SnPt4Zr4GeSi2 [No. 6] by HSE06 -> mean distance from Ge to its 4 nearest neighbours 2.678 Å, mean distance from Sn to its 4 nearest neighbours 2.721 Å
(001)-oriented In2PdZr surface [No. 63], 10.4 Å thick layer by optB88-vdW -> density of states within about 0.2 eV of the Fermi level 0.659 states/eV per atom
GaSrF5 [No. 15] by HSE06 -> theoretical widest gap near the Fermi level 8.296 eV, theoretical gap between filled and empty levels 8.296 eV
IrFeHf2 [No. 225] by PBEsol+DMFT -> largest lasting moment of a d shell in the paramagnet 1.026 μB, largest instantaneous moment of a d shell 1.890 μB
(110)-oriented RhIr2Fe surface [No. 25], 4.3 Å thick layer by HSE06 (remark: not the ground state) -> theoretical band gap 0.0 eV
zinc blende ZnS, Co substituting for Zn (CoZn), x_Co = 25% by DD-r2SCANH -> theoretical widest gap near the Fermi level 3.391 eV, theoretical gap between filled and empty levels 3.391 eV, net spin moment of the cell 3 μB, largest spin moment on one atom 2.619 μB [observed: undoped ZnS (F-43m): band gap = 3.7 eV (295 K, optical transmission)]
(110)-oriented PtRu3GeSi3 surface [No. 99], 10.6 Å thick layer by r2SCAN+SOC (remark: doubtful: it includes the strain energy of another functional's geometry) -> surface energy 0.9 J/m²
(100)-oriented orthorhombic bismuth fluoride surface, 13.0 Å thick layer by AM05 -> ionization potential 7.2 eV